Q: What does PBEsol give for Zn4TeSe3 (P-43m) (remark: doubtful)?
A: The relative permittivity ε_r (electronic contribution, averaged over directions) is 8.151.

Task: estimate the LDA result for zinc blende ZnTe (remark: doubtful).
Answer: relative permittivity ε_r (electronic contribution, averaged over directions) 9.155 and directionally averaged long-wavelength refractive index 3.026
When ZnTe (F-43m) is measured, the electronic permittivity is 7.3 (cubic, 300 K) and the refractive index is 2.719 (cubic, at 2000 nm).

Task: estimate the PBEsol result for wurtzite GaP (P63mc) (+1.8% shear strain between [0001] and [11-20]) (remark: doubtful).
Answer: relative permittivity ε_r (electronic contribution, averaged over directions) 10.40 and directionally averaged long-wavelength refractive index 3.224
When unstrained GaP (F-43m) is measured, the electronic permittivity is 8.9 (far-infrared ellipsometry) and the refractive index is 3.02.

Q: What does PBEsol give for B1 lead telluride (remark: doubtful)?
A: The relative permittivity ε_r (electronic contribution, averaged over directions) is 30.33 and the directionally averaged long-wavelength refractive index is 5.507.
As measured, it has an electronic permittivity of 32.8 (NaCl type, 300 K) and a refractive index of 5.5 (infrared).

Q: What does PBEsol give for Mg3CdZn2Te6 (P3m1) (remark: doubtful)?
A: The relative permittivity ε_r (electronic contribution, averaged over directions) is 7.261 and the directionally averaged long-wavelength refractive index is 2.695.

Q: What does r2SCAN give for ordered Mg0.5Cd0.25Zn0.25O (P3m1)?
A: The relative permittivity ε_r (electronic contribution, averaged over directions) is 3.695.

Q: What does PBE give for B3 aluminum phosphide?
A: The relative permittivity ε_r (electronic contribution, averaged over directions) is 8.118, the directionally averaged long-wavelength refractive index is 2.849 and the linear birefringence (e-ray index minus o-ray index) is 0.000.
As measured, it has an electronic permittivity of 7.54 and a refractive index of 2.97 (at the band-gap energy).

Task: estimate the PBE+D3(BJ) result for ordered Hf0.5Zr0.5S2 (P-3m1) (+4.5% biaxial strain in the (0001) plane) (remark: doubtful).
Answer: relative permittivity ε_r (electronic contribution, averaged over directions) 8.616 and directionally averaged long-wavelength refractive index 2.935

Task: estimate the LDA result for tetragonal zirconium oxysulfide (+2% biaxial strain in the (001) plane, other dimensions held) (remark: doubtful).
Answer: relative permittivity ε_r (electronic contribution, averaged over directions) 10.50 and directionally averaged long-wavelength refractive index 3.241

Task: estimate the PBEsol result for Y5GaN6 (P-6m2) (remark: doubtful).
Answer: relative permittivity ε_r (electronic contribution, averaged over directions) 7.564 and directionally averaged long-wavelength refractive index 2.750

Q: What does PBEsol give for ordered AlAs0.5Sb0.5 (P-4m2) (remark: doubtful)?
A: The relative permittivity ε_r (electronic contribution, averaged over directions) is 11.50 and the directionally averaged long-wavelength refractive index is 3.391.

Q: What does PBE+D3(BJ) give for Hf3PtS8 (P2/m) (remark: doubtful)?
A: The relative permittivity ε_r (electronic contribution, averaged over directions) is 10.08 and the directionally averaged long-wavelength refractive index is 3.175.

Task: estimate the PBE+D3(BJ) result for zinc silicon nitride (ZnSiN2) (P3m1) (remark: doubtful).
Answer: relative permittivity ε_r (electronic contribution, averaged over directions) 5.898 and directionally averaged long-wavelength refractive index 2.429
Experimentally, ZnSiN2 (Pna21) has a refractive index of 2.18 (film, at 676.4 nm, in the basal plane, TM guided mode, assumed to be n_y).

Q: What does PBEsol give for O3-NaCoO2 (R-3m) (+2% uniaxial strain along [1-100]) (remark: doubtful)?
A: The relative permittivity ε_r (electronic contribution, averaged over directions) is 8.375 and the directionally averaged long-wavelength refractive index is 2.894.

Q: What does PBEsol give for tetragonal magnesium fluoride (-3.6% biaxial strain in the (001) plane, other dimensions held)?
A: The relative permittivity ε_r (electronic contribution, averaged over directions) is 2.059, the directionally averaged long-wavelength refractive index is 1.435 and the linear birefringence (e-ray index minus o-ray index) is 0.017.
Measurements on unstrained MgF2 (P42/mnm) find a refractive index of 1.38 (approximate) and a size of the birefringence of 0.012 (single crystal, green light, optically positive). Measurements on unstrained MgF2 (rutile, P42/mnm) find an electronic permittivity of 1.91.

Q: What does PBE+D3 give for AlSb (F-43m)?
A: The relative permittivity ε_r (electronic contribution, averaged over directions) is 11.85, the directionally averaged long-wavelength refractive index is 3.442 and the linear birefringence (e-ray index minus o-ray index) is 0.000.
Measurements on it find an electronic permittivity of 10.24 (cubic) and a refractive index of 3.2 (cubic, at 5000 nm).

Q: What does PBEsol give for Cd3F2Br4 (I4/mmm) (+2.4% biaxial strain in the (001) plane, other dimensions held)?
A: The relative permittivity ε_r (electronic contribution, averaged over directions) is 3.331.

Q: What does PBE give for ordered Ga0.25Al0.75P0.5Sb0.5 (P-4m2) (remark: doubtful)?
A: The relative permittivity ε_r (electronic contribution, averaged over directions) is 11.79 and the directionally averaged long-wavelength refractive index is 3.434.

Task: estimate the PBE result for Pb3S2Se (I4/mmm) (+2.4% biaxial strain in the (001) plane) (remark: doubtful).
Answer: relative permittivity ε_r (electronic contribution, averaged over directions) 16.45 and directionally averaged long-wavelength refractive index 4.056

Q: What does PBE+D3(BJ) give for SnPt2S6 (P-31m) (+2% biaxial strain in the (0001) plane, other dimensions held) (remark: doubtful)?
A: The relative permittivity ε_r (electronic contribution, averaged over directions) is 11.01 and the directionally averaged long-wavelength refractive index is 3.318.

Task: estimate the PBE+D3(BJ) result for CdHgBr4 (P-4m2) (+0.75% biaxial strain in the (001) plane).
Answer: relative permittivity ε_r (electronic contribution, averaged over directions) 4.330

Q: What does PBEsol give for NaY2CuS4 (Cmcm) (remark: doubtful)?
A: The relative permittivity ε_r (electronic contribution, averaged over directions) is 6.954.

Task: estimate the PBEsol result for KO3Cl (R3m).
Answer: relative permittivity ε_r (electronic contribution, averaged over directions) 2.322, directionally averaged long-wavelength refractive index 1.524 and linear birefringence (e-ray index minus o-ray index) -0.118
In the lab, KO3Cl (P21/m) shows a size of the birefringence of 0.115 (at 589 nm). In the lab, KO3Cl (monoclinic, P21/m) shows a refractive index of 1.409 (at 589 nm, lower of two listed indices).

Q: What does PBE give for B1 cesium bromide (at 2 GPa)?
A: The relative permittivity ε_r (electronic contribution, averaged over directions) is 2.706.
In the lab, CsBr (Pm-3m) at ambient pressure shows an electronic permittivity of 2.78.

Q: What does PBE+D3(BJ) give for low quartz (silica) (+2.4% uniaxial strain along [0001])?
A: The relative permittivity ε_r (electronic contribution, averaged over directions) is 2.437.
Measurements on unstrained SiO2 (α-quartz, P3121) find an electronic permittivity of 2.4.

Task: estimate the PBE+D3 result for zinc blende silicon carbide (+4.5% biaxial strain in the (001) plane).
Answer: relative permittivity ε_r (electronic contribution, averaged over directions) 7.196, directionally averaged long-wavelength refractive index 2.683 and linear birefringence (e-ray index minus o-ray index) -0.062
Measurements on unstrained SiC (3C, F-43m) find an electronic permittivity of 6.5 and a refractive index of 2.7 (300 K). Measurements on unstrained SiC (phase not stated) find a size of the birefringence of 0.043 (single crystal, at 589 nm).

Task: estimate the PBE+D2 result for CaF2 (Fm-3m) (+3% uniaxial strain along [001], other dimensions held).
Answer: relative permittivity ε_r (electronic contribution, averaged over directions) 2.266
When unstrained CaF2 (Fm-3m) is measured, the electronic permittivity is 2.05.

Task: estimate the LDA result for ZrHfO4 (Cmmm).
Answer: relative permittivity ε_r (electronic contribution, averaged over directions) 4.890 and directionally averaged long-wavelength refractive index 2.211

Task: estimate the PBE+D3(BJ) result for MgO (Fm-3m).
Answer: relative permittivity ε_r (electronic contribution, averaged over directions) 3.152, directionally averaged long-wavelength refractive index 1.776 and linear birefringence (e-ray index minus o-ray index) 0.000
Experimentally, it has an electronic permittivity of 2.95 (square of refractive index) and a refractive index of 1.74 (periclase, visible light).

Task: estimate the PBE+D3(BJ) result for sodium iodide (NaI) (I41/amd).
Answer: relative permittivity ε_r (electronic contribution, averaged over directions) 3.390, directionally averaged long-wavelength refractive index 1.841 and linear birefringence (e-ray index minus o-ray index) -0.001
In the lab, NaI (NaCl type, Fm-3m) shows an electronic permittivity of 2.91. In the lab, NaI (phase not stated) shows a refractive index of 1.7745 (at 589 nm, cubic).

Task: estimate the r2SCAN+D4 result for rock salt silver chloride.
Answer: relative permittivity ε_r (electronic contribution, averaged over directions) 4.573, directionally averaged long-wavelength refractive index 2.139 and linear birefringence (e-ray index minus o-ray index) 0.000
Experimentally, it has an electronic permittivity of 4.01 (NaCl type) and a refractive index of 2.0105 (at 1500 nm, 297.05 K).

Q: What does PBE give for Cs3BrI2 (I4/mmm) (-2.25% biaxial strain in the (001) plane, other dimensions held)?
A: The relative permittivity ε_r (electronic contribution, averaged over directions) is 2.848.